First-principles data

Calculations on cesium beryllium oxide (Cs2BeO2) (space group P2_1/c, No. 14) with r2SCAN+rVV10 yield a mean atomic volume of 21.2 Å3/atom.

Calculations on Cs2Hf(BO3)2 (space group R-3m, No. 166) with r²SCAN yield a mean atomic volume of 15.9 Å3/atom.

With r2SCAN+rVV10, we obtain for GaSn2Bi intermetallic (space group R3m, No. 160) a mean atomic volume of 33.4 Å3/atom.

With r²SCAN, we obtain for Ca2NdTaO6 (space group P21) a mean atomic volume of 13.4 Å3/atom.

With r²SCAN, we obtain for lithium cobalt germanide (LiCo6Ge6) (space group P6/mmm, No. 191) a mean atomic volume of 12.7 Å3/atom. When it is measured, the volume is 13.12 Å³/atom (diffraction).

With r²SCAN, we obtain for L12 MnZn3 (space group Pm-3m, No. 221) a mean atomic volume of 13.8 Å3/atom. In the lab, MnZn3 (Pm-3m) shows a volume of 14.38 Å³/atom (diffraction).

Calculations on Li5AsS4Br2 (space group Amm2, No. 38) with r2SCAN+rVV10 yield a mean atomic volume of 20.1 Å3/atom.

With r²SCAN, we obtain for Ti4TaIr (space group C2/m) a mean atomic volume of 16.3 Å3/atom.

Calculations on barium yttrium bismuth oxide (Ba2YBiO6) (space group C2/m, No. 12) with HSE06 yield a mean atomic volume of 15.7 Å3/atom. In the lab, Ba2YBiO6 (Fm-3m) shows a volume of 15.73 Å³/atom (diffraction).

Calculations on ZnGaPS (space group R3m, No. 160) with r2SCANh yield a mean atomic volume of 19.9 Å3/atom.

Calculations on calcium-ferrite-type CaGa2O4 (space group Pnma) with r2SCAN+rVV10 yield a mean atomic volume of 10.2 Å3/atom. Experiment gives CaGa2O4 (P21/c) a volume of 13.29 Å³/atom (diffraction).

With r²SCAN, we obtain for BaCu2GeSe4 (space group P3_121, No. 152) a mean atomic volume of 25.0 Å3/atom.

Calculations on CdSiN2 (space group Pna2_1, No. 33) with r²SCAN yield a mean atomic volume of 11.8 Å3/atom.

Calculations on tin disulfide (space group P2_1/c, No. 14) with r2SCAN+rVV10 yield a mean atomic volume of 29.7 Å3/atom.

Calculations on PrAsSe (space group P4/nmm, No. 129) with r2SCAN+rVV10 yield a mean atomic volume of 24.4 Å3/atom.

With r²SCAN, we obtain for YCuSn2 intermetallic (space group P4/nmm, No. 129) a mean atomic volume of 22.4 Å3/atom.

Calculations on calcium titanium nitride (Ca4TiN4) (space group P-1, No. 2) with r2SCAN+rVV10 yield a mean atomic volume of 15.5 Å3/atom. As measured, Ca4TiN4 (P-1) has a volume of 15.77 Å³/atom (diffraction).

With r²SCAN, we obtain for Ti2Ni3Cu3 intermetallic (space group R32, No. 155) a mean atomic volume of 12.2 Å3/atom.

Calculations on Bi2GeO5 (space group Cmc21) with r2SCAN+rVV10 yield a mean atomic volume of 14.3 Å3/atom. When it is measured, the volume is 14.46 Å³/atom (diffraction).

Calculations on BaAs3 (space group C2/m) with r²SCAN yield a mean atomic volume of 28.1 Å3/atom.

Calculations on scandium bismuth selenide (Sc4Bi3Se) (space group Cmmm, No. 65) with r²SCAN yield a mean atomic volume of 25.4 Å3/atom.

With rev-vdW-DF2, we obtain for bismuth indium sulfide (BiInS) (space group C2/m, No. 12) a mean atomic volume of 29.8 Å3/atom.

With r²SCAN, we obtain for TaPt2 intermetallic (space group Cmcm, No. 63) a mean atomic volume of 16.1 Å3/atom. In experiments on TaPt2 (Cmcm), the volume is 15.90 Å³/atom (diffraction).

Calculations on barium sulfide (Ba2S3) (space group C2/c, No. 15) with r²SCAN yield a mean atomic volume of 30.4 Å3/atom.

Calculations on Sc3Ni3Zn (space group Cmcm) with r²SCAN yield a mean atomic volume of 15.9 Å3/atom.

Calculations on diphosphorus triselenide (space group P2_1/c, No. 14) with r2SCAN+rVV10 yield a mean atomic volume of 25.3 Å3/atom.

Calculations on cesium vanadium fluoride (Cs2VF5) (space group P4/mmm, No. 123) with r²SCAN yield a mean atomic volume of 22.1 Å3/atom.

With rev-vdW-DF2, we obtain for silicon monoselenide (space group Cmc2_1, No. 36) a mean atomic volume of 24.3 Å3/atom.

Calculations on SrCaLaBiO6 (space group P21) with r2SCANh yield a mean atomic volume of 14.8 Å3/atom.

With r2SCAN+rVV10, we obtain for BaAg2Sn2 intermetallic (space group C2/m, No. 12) (ISPIN = 1) a mean atomic volume of 26.5 Å3/atom. In the lab, BaAg2Sn2 (I4/mmm) shows a volume of 26.26 Å³/atom (diffraction).

With r²SCAN, we obtain for Y3PtAg2 intermetallic (space group P-3m1, No. 164) a mean atomic volume of 22.7 Å3/atom.

With r2SCAN+U, we obtain for DyFeO3 (space group Pnma) a mean atomic volume of 11.2 Å3/atom. Measurements on it find a volume of 11.31 Å³/atom (293 K, diffraction).